DFT results

## α-lead fluoride
SevenNet-0 (machine-learned potential) results
energy of formation: -2.4 eV/atom
experiment: formation enthalpy -664 kJ/mol (orthorhombic)

## monoclinic AuNi3Sn4 in P2/m, No. 10
PW91 results
lowest optical phonon at the zone centre (negative if imaginary): 50.13 cm⁻¹

## monoclinic MgO7Zn6 in C2/m, No. 12
LDA results
volume: 9 Å³/atom

## M'-yttrium tantalate in P2/c, No. 13, -0.8% biaxial strain in the (001) plane
PBEsol results
volume: 12 Å³/atom
experiment: unstrained YTaO4 (P2/c): volume 12.21 Å³/atom (diffraction)

## orthorhombic AlEuPtZn2 in Imm2, No. 44
MACE-MPA-0 (machine-learned potential) results
lowest optical phonon at the zone centre (negative if imaginary): 69.45 cm⁻¹

## tetragonal Ge2LuO6Ta in P4/mmm, No. 123
LAK results
remark: doubtful: it includes the strain energy of another functional's geometry
energy of formation: -2.1 eV/atom

## Al3NAs2 in P3m1
PBE results
volume: 19 Å³/atom

## trigonal Hg3STe2 in P-3m1, No. 164
PBEsol results
density of states within about 0.2 eV of the Fermi level: 0.486 states/eV per atom

## orthorhombic BaO6PbSn2 in Amm2, No. 38
MACE-MPA-0+D3(BJ) (machine-learned potential) results
remark: without LO-TO splitting
top optical phonon: 663 cm-1

## TlI, sheet
r2SCAN+rVV10 results
theoretical band gap: 3.1 eV

## monoclinic Ge4S2SeTe in Pm, No. 6
MS2 results
remark: doubtful: it includes the strain energy of another functional's geometry
energy of formation: -0.2 eV/atom

## orthorhombic NiSi2Ta in Pmn2_1, No. 31
rSCAN results
remark: doubtful: it includes the strain energy of another functional's geometry
energy of formation: -0.3 eV/atom